DFT results

## MnP-type NiSi, (001) in-plane biaxial strain of +4.5%
optB86b-vdW results
volume: 12.6 Å^3/atom
experiment: unstrained NiSi (Pnma): volume = 12.09 Å³/atom (diffraction)

## monoclinic intermetallic CaZnSn (C2/m)
DFT-HSE06 results
volume: 24.4 Å^3/atom
experiment: CaZnSn (P63mc): volume = 23.86 Å³/atom (diffraction)

## rhombohedral ordered HfAs0.5P0.5 (R3m)
DFT-PBEsol results
volume: 18.3 Å^3/atom

## tetragonal ordered NbNiSi0.25Ge0.75 (I4mm), [110] axis strained uniaxially by +1.5%
DFT-HSE06 results
volume: 14.0 Å^3/atom

## rhombohedral lithium gold hydride (LiAuH2) (R-3m), [0001] axis strained uniaxially by -1.5%
optB88-vdW results
volume: 10.6 Å^3/atom

## hexagonal tungsten telluride (W3Te4) (P63/m), [1-100] axis strained uniaxially by -1.5%
DFT-r2SCAN results
volume: 24.3 Å^3/atom

## tetragonal intermetallic Lu2PdAg (P4/mmm), [110] axis strained uniaxially by +1.5%
vdW-DF2 results
volume: 23.2 Å^3/atom

## cubic zinc magnesium platinum antimonide (ZnMgPtSb) (F-43m)
DFT (LDA) results
volume: 17.4 Å^3/atom